First-principles data

At the GLLB-SC level, antifluorite lithium sulfide (biaxially strained by -2.4% in the (111) plane) shows a direction-averaged hole mass mh (harmonic mean) of 0.805 mₑ. Experiment gives MgB2 (P6/mmm) a plasma energy of 6.3 eV (roughly, along c, from the spectral weight below 1.7 eV, at room temperature, by ellipsometry and reflectivity, on a single crystal) and a plasma energy of 6.3 eV (in the basal plane, 295 K, ellipsometry and reflectivity). At the GGA-PBEsol level, AlB2-type MgB2 (P6/mmm) shows a stiffness matrix element C13 of 43.04 GPa, a stiffness matrix element C33 of 258.0 GPa, a free-carrier plasma energy averaged over all directions of 7.131 eV, an ab-plane unscreened plasma frequency of 7.244 eV, a c-axis unscreened plasma energy of 6.902 eV and a direction-averaged ρλ of 8.940 10⁻¹⁶ Ω m². At the GGA-PBEsol level, nickeline (nickel arsenide) ([0001] axis strained by +1.5%, remaining dimensions unchanged) shows a mean NN distance of 2.427 Å, a d_min(Ni–first shell) of 2.427 Å and a maximum first-shell Ni–neighbour separation r_max of 2.508 Å. At the GGA-PBEsol level, TaRhRu2 (P4/mmm) shows an elastic Debye temperature θD of 449.1 K. At the r2SCAN+rVV10 level, w-boron nitride shows a CBM effective mass of 0.40 mₑ. According to LDA (VWN), double perovskite barium magnesium tungstate (pressure: 10 GPa) has a calculated minimum direct band gap of 2.968 eV. Experimentally, MgGeO3 (R-3) has a longitudinal speed of sound of 7.97 km/s (ilmenite structure, polycrystal) and a transverse speed of sound of 4.21 km/s (ilmenite structure, polycrystal). At the PET-OMAD-S (machine-learned potential) level, ilmenite-type magnesium metagermanate (No. 148) shows a stiffness matrix element C44 of 81.41 GPa, a VRH Poisson's ratio of 0.269, a polycrystalline longitudinal elastic wave velocity vl of 7.815 km/s, a speed of sound (shear waves, polycrystal) of 4.394 km/s and an elastic Debye temperature θD of 680.3 K. At the GGA-PBEsol level, tetragonal tantalum ruthenium nitride TaRuN (No. 129) shows a density of electronic states g(E) within roughly 0.2 eV on either side of the Fermi level of 0.691 states/eV per atom, a GH of 170.3 GPa, a Young's modulus (Voigt–Reuss–Hill average) of 433.9 GPa, a stiffness matrix element C11 of 562.3 GPa, a stiffness matrix element C12 of 271.6 GPa and a stiffness matrix element C13 of 192.8 GPa.